DFT results

| Crystal | Symmetry | Case | Theory | Remark | Magnetization M [μB per atom] | observed |
|---|---|---|---|---|---|---|
| Mg2Mn4S5Se | P3m1 | - | revPBE | - | 1.67 | - |
| MnFe2Pd | P-6m2 | - | PBE | doubtful | 0.66 | - |
| LaCoO3 | R-3c | - | PBE | - | 0.26 | LaCoO3 (phase not stated): saturation moment per atom 0.12 μB (10 K, tensile-strained epitaxial film on LSAT(110), magnetization curve) |
| L10 NiFe | - | - | PW91 | - | 1.64 | Fe0.5Ni0.5 (alloy, Fm-3m): saturation moment per atom 1.56 μB (single crystal, 300 K, disordered, volume magnetization) |
| VLiI2F | P2/m | - | PBEsol | - | 0.00 | - |
| MnFeCo3Ni3 | Pmm2 | - | PBEsol | doubtful | 1.31 | - |
| MnFe2Pd4Ni5 | Pmm2 | (001) biaxial strain, ε = -2% | PBE | - | 1.19 | - |
| Eu3In3Bi4 | I-43d | - | PBE+U | - | 2.17 | - |
| HfTiVTe6 | P3m1 | lattice fixed to that of HfZrVTe6 | PBE+D3(BJ) | - | 0.14 | - |
| rhombohedral BiFeO3 | - | - | WC | not the ground state | 0.89 | BiFeO3 (perovskite): saturation moment per atom 0.01 μB (in a saturating field, 5 K, weak ferromagnetism of canted antiferromagnet, epitaxial film, SQUID magnetometry) |
| ZnMn2Se4 | Fd-3m | uniaxial [001] strain of +0.5% | PW91 | - | 1.13 | - |
| NdLa | R-3m | (0001) biaxial strain, ε = -0.75% | PBE | - | 2.06 | - |
| awaruite (Ni3Fe) | - | - | PBEsol | - | 1.19 | saturation moment per atom 1.2 μB (Cu3Au type, ordered, approximate) |
| YVTe4 | P-6m2 | under 1.5 GPa pressure | PBEsol | - | 0.17 | - |
| CdCr2S4 thiospinel | - | (001) biaxial strain, ε = +1% | PBE | - | 0.86 | unstrained CdCr2S4 (Fd-3m): saturation moment per atom 0.8286 μB (single crystal, 4.5 K, SQUID magnetometry at 1 T) |
| Co2Pt2PdNi | C2/m | under 6 GPa pressure | PBE | - | 0.92 | - |
| AgFeC2O6 | R-3 | uniaxial [0001] strain of -1% | PBE | not the ground state | 0.50 | - |
| Cr2O3 | R-3c | -0.5% biaxial strain in the (0001) plane | LAK | - | 0.00 | - |
| SrMnO3 | P63/mmc | - | r2SCAN | - | 0.60 | - |
| GdAg6In6 | C2/m | - | PBE+U | - | 0.00 | - |
| K5Cr8O16 | P-1 | - | PBE+U | - | 0.72 | - |
| LaCo2As2 | I4/mmm | - | PBE | - | 0.33 | saturation moment per atom 0.2 μB (single crystal, 2 K, magnetization against field) |
| Bi2RuFeO6 | Cm | - | HSE06 | - | 0.60 | - |
| TiW2NbCo8 | R3m | - | PBEsol | - | 0.27 | - |